Simulation summary

Pd₂SiGe (Pmc2₁) ((1,1) superlattice) was studied in PET-OMAD-S (machine-learned potential), where its elastic Debye temperature equals 335.1 K.

A two-dimensional crystal of zirconium nitride bromide (ZrNBr) (parallel-stacked bilayer, Br on top of Zr) was studied in PBE+D3(BJ), where its theoretical band gap equals 1.56 eV.

Fe2Co2PdPtNi2 (Pmmm) (2 + 2 superlattice) was studied in DFT (PBE), where its theoretical band gap equals 0.00 eV.

Within r2SCAN meta-GGA, Ni₃Sn₂BiSb (Cm) ((1,1) superlattice) (remark: doubtful: it includes the strain energy of another functional's geometry) is found to have an energy of formation of -0.10 eV/atom.

A two-dimensional crystal of molybdenum diselenide (MoSe₂) was studied in PBE+D3(BJ), where its theoretical band gap equals 1.56 eV.

Within PET-MAD-S 1.6 (machine-learned potential), Pb₂SSe (P3m1) is found to have a shear modulus (Hill average) of 21.67 GPa, a Young's modulus (Hill average) of 51.85 GPa, an elastic constant C11 of 61.41 GPa, an elastic constant C12 of 24.74 GPa, an elastic constant C13 of 13.22 GPa and an elastic constant C33 of 40.39 GPa.

A two-dimensional crystal of LaLuGeI₂ was studied in HSE06 hybrid DFT (remark: doubtful), where its electron affinity equals 4.12 eV.

Within r2SCAN meta-GGA, Pb₄C₂SiGe (Pm) ((1,1) superlattice) is found to have a density of states within about 0.4 eV of the Fermi level of 0.223 states/eV per atom.

hafnium titanate (HfTiO₄) (Cmmm) ((1,1) superlattice) was studied in DFT (PBEsol), where its volume equals 11.3 Å³/atom.

Within GW (G0W0@PBE), RbLiSe (P4/nmm) is found to have a theoretical band gap of 3.78 eV.

Within r2SCAN+D3(BJ), Mg₃In₃Si₂ (Pm) is found to have a density of states within about 0.4 eV of the Fermi level of 0.333 states/eV per atom.

M'-yttrium tantalate (P2/c) was studied in SCAN (remark: doubtful), where its mean electron mass equals 1.74 m_e.

Within SevenNet-l3i5 (machine-learned potential), Sn₂Si₃Ge₃ (P2₁) ((2,2) superlattice) is found to have a shear modulus (Hill average) of 26.19 GPa and a Young's modulus (Hill average) of 68.73 GPa.

Pd₃CoSeSTe₂ (P3m1) ((1,1) superlattice) was studied in AM05, where its volume equals 18.0 Å³/atom.

Within EAM (force field), CoPtCu (Imm2) is found to have a volume of 12.1 Å³/atom.

ZnCdSeTe (P3m1) (1 + 1 superlattice) was studied in DFT (PBEsol), where its energy of formation equals -0.49 eV/atom.

A two-dimensional crystal of NbSSe (2L, θ = 0°, Se-over-hollow registry) was studied in rSCAN, where its density of states within about 0.2 eV of the Fermi level equals 0.877 states/eV per atom.

In experiments on AlPO4 (P3121), the volume is 12.89 Å³/atom (diffraction). Within DFT-LDA, α-cristobalite aluminium phosphate is found to have a volume of 14.3 Å³/atom.

CuAu-ordered AIS was studied in r2SCAN+D4 (remark: doubtful: it includes the strain energy of another functional's geometry), where its energy of formation equals -0.60 eV/atom.

Within r2SCAN meta-GGA, InAlPBi (P3m1) (remark: doubtful: it includes the strain energy of another functional's geometry) is found to have an energy of formation of -0.11 eV/atom.

In the lab, ZnS (phase not stated) shows a hole mass of 0.58 m_e (300 K, zincblende and wurtzite not distinguished). Within DFT-LDA, 4H-ZnS (P63mc) is found to have a hole mass (harmonic mean over directions) of 0.374 m_e.

Re3Ir (I4/mmm) was studied in r2SCAN meta-GGA, where its theoretical band gap equals 0.00 eV.

Within PBE+D3(BJ), Zn₂PBr (P3m1) is found to have a volume of 23.4 Å³/atom.

A two-dimensional crystal of Sb₂SeTe₂ (parallel-stacked bilayer, Te on top of Sb) was studied in SevenNet-l3i5+D3(BJ) (machine-learned potential), where its binding energy of the two layers equals 0.335 J/m².